Relaxed structures from a DFT study of diamond (Fd-3m) with Ga on 3.12% of the C sites (5.5×10²¹ cm⁻³); periodic array of neutral dopants, at the undoped r2SCAN lattice

They can include metastable forms, forms that only their symmetry keeps from distorting, and reference structures, such as a clean host or a free molecule. Many lattices were held, and may come from another functional.

A doped cell (GaC31, net moment 0.2 μB), relaxed in r2SCAN on the undoped crystal's lattice:
{"group": "I-43m", "cell": {"a": 7.119}, "sites": [["C", "6b", 0, 0, 0.5], ["C", "8c", 0.1448, 0.1448, 0.8552], ["C", "24g", 0.0032, 0.2539, 0.7461], ["C", "24g", 0.1218, 0.1218, 0.3757], ["Ga", "2a", 0, 0, 0]]}
